When Zr8P9Se7 (space group P4mm) is calculated with r²SCAN+rVV10, the shear modulus is 54 GPa and the Young's modulus is 139 GPa.
When W-4Re (ε_glide = −1%, ε_normal = +1%) is calculated with PBE in a virtual crystal, the shear modulus is 158 GPa, the tetragonal shear modulus C′ is 166 GPa and the Peierls stress is 1.14 GPa.
We ran DFT (r2SCAN) on Zr2Al5Sn (space group P4/mmm, no. 123) and found that its shear modulus is 86 GPa and its Young's modulus is 204 GPa.
When CuPN2 (space group R-3m, no. 166) is calculated with DFT (r2SCAN), the shear modulus is 147 GPa and the Young's modulus is 369 GPa.
When B6P (space group R-3m, no. 166) is calculated with r²SCAN+rVV10, the shear modulus is 203 GPa and the Young's modulus is 460 GPa. Experimentally, it has a shear modulus of 205 GPa (polycrystal, derived from nanoindentation modulus and X-ray bulk modulus) and a Young's modulus of 454 GPa (polycrystal, nanoindentation).
When Ba2AlTaO6 (space group Fm-3m) is calculated with DFT (r2SCAN), the shear modulus is 105 GPa and the Young's modulus is 264 GPa.
When ScOF (space group Fdd2, no. 43) is calculated with DFT (r2SCAN), the shear modulus is 77 GPa and the Young's modulus is 198 GPa.
We ran DFT (r2SCAN) on Ac2O3 (space group P-3m1, no. 164) and found that its shear modulus is 40 GPa and its Young's modulus is 107 GPa.